Computed values

crystal; symmetry; functional; atomic volume [Å³ per atom]; experiment
PtS₆Sn₂; C2/m; r²SCAN+D3(BJ); 21.6; -
Tl2HfCl4IBr; Cm; DFT-r2SCAN; 31.7; -
Ag₃Au₄In₂; C2/m; SevenNet-l3i5 (machine-learned potential); 18.9; -
ordered Ta₀.₅Nb₀.₅MoSe₄; Cm; r²SCAN+D3(BJ); 21.2; -
ErNi₃Si₂; P6/mmm; PET-OMat-S (machine-learned potential); 13.8; -
ordered Mn₃Si₀.₅Ge₁.₅; R3m; DFT-PBEsol; 12.8; -
ordered AgAlSe₀.₅S₁.₅; C2; DFT-HSE06; 22.1; -
Co4Ni; Immm; SevenNet-0 (machine-learned potential); 10.9; -
Li2PtH6; Fm-3m; PET-OMat-S (machine-learned potential); 8.3; -
Zr4Ti3SnO16; Pmm2; MACE-MPA-0 (machine-learned potential); 12.3; -
NpO₅Se; P2₁/m; MACE-MPA-0+D3(BJ) (machine-learned potential); 15.3; volume = 15.07 Å³/atom (296 K, diffraction)
Pt₂RhRu₅; P3m1; PET-OMAD-S (machine-learned potential); 13.8; -
O₆PtSrW; P312; DFT-r2SCAN; 14.1; -
As₂Mg₂Sr; P3̄m1; DFT-r2SCAN; 25.0; -
Nb₂Ru; P3̄m1; PET-OMat-S (machine-learned potential); 16.7; -
Co₂FeNi₄Pd; Pmmm; MACE-MPA-0 (machine-learned potential); 11.7; -
Co₂NiTi₆W₃; Cmmm; PET-OMat-S (machine-learned potential); 14.7; -
Cl₆HgPdTl₂; C2/m; DFT-r2SCAN; 28.9; -
Sr2HfBiO6; P21/c; r²SCAN+rVV10; 14.4; -
CoPtSn₈; C222; DFT-r2SCAN; 22.9; -
Al₄Fe₃; C2/m; DFT-r2SCAN; 13.4; -
Al₂CSc₄SiZr₂; I4/mmm; DFT-r2SCAN; 21.0; -
ordered Fe₃Al₀.₅In₁.₅Si₃; P1; DFT-PBEsol; 13.2; -
Rh₃Ru₅; P2/m; SevenNet-0 (machine-learned potential); 14.0; -